| Compound | Space group | Case | Theory | Remark | Result | observed |
|---|---|---|---|---|---|---|
| SO2Cl2 | Fdd2 | under 1 GPa pressure | r2SCAN+D3(BJ) | doubtful: it relaxed to a cell whose proportions differ from the given one's by over 8% | volume 19.2 A^3/atom | - |
| Sr3IrO6 | Fm-3m | - | DFT (r2SCAN) | - | formation energy from the elements -2.19 eV/atom | - |
| WSTe | P2/m | at the lattice parameters of TiSTe | DFT-PBEsol | - | electronic density of states near the Fermi level (within about 0.2 eV) 0.457 states/eV per atom | - |
| Nb6AgAu3 | Amm2 | - | hybrid DFT (HSE06) | - | calculated bandgap 0.00 eV | - |
| B4P3As | P3m1 | - | GLLB-SC | - | direction-averaged hole mass m_h (harmonic mean) 0.336 mₑ | - |
| LiCd2AlTe4 | I-42m | - | hybrid DFT (HSE06) | - | calculated bandgap 2.39 eV | - |
| BaPbAs | P21/m | - | PET-MAD-S 1.6 (machine-learned potential) | - | minimum optical phonon frequency ω_min at the Γ point (imaginary modes negative) 25.30 1/cm | - |
| Pd2Pt4Ge3 | Amm2 | +2% uniaxial strain along [010], other dimensions held | optB86b-vdW | - | electronic density of states near the Fermi level (within about 0.2 eV) 0.241 states/eV per atom | - |
| ilmenite-type ZnGeO3 | R-3 | - | hybrid DFT (HSE06) | - | electron effective mass 0.27 mₑ | - |
| ScAg2BiS4 | P2/m | - | PET-MAD-S 1.6+D3(BJ) (machine-learned potential) | - | formation energy from the elements -0.93 eV/atom | - |
| NiSi | C2/m | - | DFT-PBEsol | - | volume 11.8 A^3/atom | NiSi (Pnma): volume 12.10 Å³/atom (diffraction) |
| Hg3Zn3Se4Te2 | P3m1 | uniaxial strain ∥ [0001]: -3% | MACE-MPA-0+D3(BJ) (machine-learned potential) | - | volume 27.6 A^3/atom | - |
| In2BiSe | R-3m | - | hybrid DFT (HSE06) | - | electronic density of states near the Fermi level (within about 0.4 eV) 0.376 states/eV per atom | - |
| SrSi2-type BaSi2 | - | - | LAK | - | calculated bandgap 0.37 eV | BaSi2 (Pnma): band gap 1.24 eV (diffuse reflectance) |
| ordered PbSe0.5S0.5 | P-4m2 | - | DFT (r2SCAN) | - | D_calc 5.746 g cm⁻³; mean nearest-neighbor separation 2.886 Å; a-axis lattice constant 4.772 Å; length of lattice vector c 6.668 Å; mean bond length between the Pb site and its 4 nearest neighbours 2.912 Å | - |
| S | Pnnm | +2.4% (010) biaxial strain, out-of-plane dimension fixed | r2SCAN+D3(BJ) | - | energy difference ΔE with respect to the unstrained lattice 1.445 meV atom⁻¹; average in-plane normal stress (+ tensile, − compressive) 0.506 GPa | - |